Q: What does DFT-HSE06 give for an oxygen-for-fluorine substitution (O_F) in rutile magnesium difluoride (#136) (6.25% O)?
A: The theoretical width of the largest electronic gap close to E_F is 4.389 eV, the theoretical energy gap between occupied and unoccupied states is 4.389 eV, the total spin magnetic moment of the cell is 1 Bohr magnetons and the highest spin moment of any atom is 0.810 Bohr magnetons.
In the lab, undoped MgF2 (P42/mnm) shows an optical gap of 11.8 eV (single crystal).

Task: estimate the MACE-MPA-0 (machine-learned potential) result for GaIrSr2O6 (#12).
Answer: G_VRH 34.26 GPa, VRH Young's modulus 95.33 GPa, polycrystalline Poisson's ratio ν (Hill average) 0.391, longitudinal sound velocity v_l (polycrystalline) 5.191 km s⁻¹, polycrystalline transverse sound velocity 2.192 km s⁻¹ and Debye characteristic temperature from elastic data 318.7 K

Task: estimate the r²SCAN+D3(BJ) result for a 2D form of sodium zirconium chloride (Na2ZrCl6) (#148) (4 layers) (remark: doubtful).
Answer: effective mass of electrons 2.63 m₀

Q: What does DFT-r2SCAN give for S substituting for P (site 1 of 2) in In2NP (P3m1) (1 in 8)?
A: The lattice constant a is 3.851 Å, the cell length c is 12.68 Å, the doped-site bond distance d_avg, averaged over the 4 nearest neighbours is 2.576 Å and the relative change in volume per atom is 0.216 %.

Q: What does DFT-PBEsol give for B2 RuV?
A: The near-Fermi-level density of states (DOS, window half-width ≈ 0.2 eV) is 1.609 states/eV per atom and the ⟨v_F⟩ is 3.088 10⁵ m/s.

Task: estimate the MS1 result for a neutral vacant indium site (Va_In) (next to 1 P and 3 Sb) in Al2In2PSb3 (#6) (32-atom cell, from the pure elements) (remark: doubtful: it includes the strain energy of another functional's geometry).
Answer: ΔE_f 1.54 eV

Q: What does SevenNet-l3i5 (machine-learned potential) give for Ni5GeS2 (I4/mmm) (remark: doubtful: it includes the strain energy of another functional's geometry)?
A: The E_f is -0.34 eV atom⁻¹.

Task: estimate the optPBE-vdW result for MgV4S8 (F-43m).
Answer: highest spin moment of any atom 1.446 Bohr magnetons

Task: estimate the BEEF-vdW result for Mn4Rh3AuSb4 (P-43m).
Answer: volume 20.1 Å3/atom

Task: estimate the DFT-HSE06 result for the (100) surface plane of Cu5CsSe3 (#51) (9.9 Å film).
Answer: theoretical lowest direct bandgap 1.150 eV
In the lab, bulk Cu5CsSe3 (Pmma) shows a band gap of 1.4 eV (optical absorption).

Task: estimate the HSE12 result for a film, in (100) orientation, of Mg2BaGe2 (about 9 Å thick, with Cd for the outermost Mg).
Answer: theoretical bandgap 0.00 eV

Task: estimate the DFT-r2SCAN result for the (010) surface plane of Sn2Au3Pd2 (#12) (7.0 Å film).
Answer: work function Φ 4.48 eV

Task: estimate the DFT-HSE06 result for a film, in (10-10) orientation, of AlYMg (about 9 Å thick, with Lu for the outermost Y).
Answer: near-Fermi-level density of states (DOS, window half-width ≈ 0.2 eV) 0.917 states/eV per atom

Q: What does PET-OMat-S (machine-learned potential) give for CuNiAl4Ru4 (P4/m)?
A: The elastic stiffness coefficient c44 is 125.1 GPa, the maximum zone-centre vibrational frequency of the computational cell is 365.7 cm^-1, the mixing energy relative to CuAl2Ru2 and NiAl2Ru2 in the P4/m structure is -1.135 meV atom⁻¹, the polycrystalline Poisson's ratio ν (Hill average) is 0.290, the longitudinal sound velocity v_l (polycrystalline) is 6.170 km s⁻¹ and the polycrystalline transverse sound velocity is 3.353 km s⁻¹.

Q: What does AM05 give for a barium-for-rubidium substitution (Ba_Rb) in Mg2NaRbP2 (#99) (1 in 8) (remark: doubtful)?
A: The total spin magnetic moment of the cell is 0.497 Bohr magnetons and the highest spin moment of any atom is 0.092 Bohr magnetons.

Q: What does HSE06+D3(BJ) give for a 2D form of ReMo3WS10 (#8) (1 layer)?
A: The theoretical bandgap is 0.00 eV.